Calculated properties

According to WC, the Se_{P} defect in BaMg2P2 (space group #139) (1 of 18 replaced) has a theoretical largest gap near EF of 0.724 eV and a theoretical HOMO-LUMO gap of 0.000 eV.
According to r²SCAN, an orthorhombic perovskite LaVO3(100) slab (11.0 Å thick layer) (remark: not the ground state; doubtful: so small a gap may close between the k-points) has a theoretical band gap Eg of 0.1 eV. In the lab, bulk LaVO3 (Pnma) shows an optical gap of 1.1 eV (at an unstated temperature).
According to LDA, the (100) surface of InAl2P2Sb (space group I-4m2) (4.1 Å film) has an E_vac − E_CBM of 3.6 eV.
At the rVV10 level, a sheet of Hf4VS8Se2 (space group Cm) (2 layers) shows a cleavage energy Ecl of 0.4 J m⁻².
According to optB88-vdW, a HfRuPdGa(100) slab (space group #119) (6.3 Å thick layer) has an average DOS within approximately ±0.2 eV of the Fermi level of 0.757 states/eV per atom.
At the vdW-DF3-opt2 level, a freestanding sheet of W3Mo2S7Se3 (space group #8) (number of layers: 2) shows a theoretical smallest valence-to-conduction band gap at the same k-point of 1.202 eV.
At the PBEsol level, the Ge_{O} defect (4-fold site) in perovskite YGaO3 (1 of 24 replaced) shows an energy of substitution of 9.3 eV.
According to PET-OMat-S (machine-learned potential), Zr3Zn4In2 (space group #12) has a frequency of the lowest Γ-point optical mode (negative values denote imaginary frequencies) of 59.78 1/cm.
At the r²SCAN level, the Mn_{i}^0 defect in Na2MnSiO4 (space group #7) (cell size N_atoms = 32) shows a largest host-atom relaxation distance of 1.448 Å.
At the PBEsol+U+SOC level, a Li3UO4(100) slab (space group #139) (6.7 Å thick layer) (remark: doubtful: it includes the strain energy of another functional's geometry) shows a surface energy per unit area of 0.8 J m⁻².
According to HSE06, Y2Pt6Al (space group #12) (remark: doubtful: it includes the strain energy of another functional's geometry) has a formation enthalpy of -1.2 eV/atom.
According to r²SCAN, Bi substituting for Te in Ag2SnSe2Te (space group Cm) (1 in 6) has an energy of substitution of 0.9 eV.